First-principles data

LaAu2Cu2 (No. 139) was studied in DFT-PBEsol, where its heat of formation equals -0.34 eV/atom. Within DFT-PBEsol, ordered CdS0.25Se0.5Te0.25 (No. 123) is found to have a volume of 23.0 Å³/atom. Within BEEF-vdW, Fe5Al3 (No. 65) (+0.75% uniaxial strain along [001]) (remark: doubtful) is found to have a strain energy per atom of 0.114 meV/atom and a uniaxial stress (tension positive) of -0.709 GPa. ordered CaZr0.5Ti0.5N2 (No. 99) was studied in hybrid DFT (HSE06), where its computed band-gap energy equals 2.15 eV. ordered In0.75Al0.25Sb (No. 10) (+3.6% shear strain between [100] and [010]) was studied in OFR2, where its computed band-gap energy equals 0.00 eV. Lu2MnIr4As3 (No. 115) was studied in DFT (r2SCAN) (remark: not the ground state; doubtful), where its volume equals 17.2 Å³/atom. Within AM05, cubic SrMoO3 is found to have an average DOS within approximately ±0.2 eV of the Fermi level of 0.355 states/eV per atom. Within DFT (LDA), RuAgF6 (No. 163) (at 5 GPa) is found to have a maximum spin magnetic moment on a single atom of 1.846 μ_B. Within DFT (r2SCAN), Ru7Pb3 (No. 12) is found to have an average Pb-site bond length (first coordination sphere) of 2.939 angstrom. Within r²SCAN+D3(BJ), C4H8N10O8 (No. 2) (at 3 GPa) is found to have a volume of 8.5 Å³/atom. In experiments on C4H8N10O8 (P-1) at ambient pressure, the volume is 9.79 Å³/atom (296 K, diffraction). Co4Pd3 (No. 12) (spins ferromagnetic) was studied in BEEF-vdW (remark: doubtful: it includes the strain energy of another functional's geometry), where its heat of formation equals 0.09 eV/atom. C2H4N4 (No. 9) was studied in HSE06+D3(BJ), where its me* equals 8.38 m_e.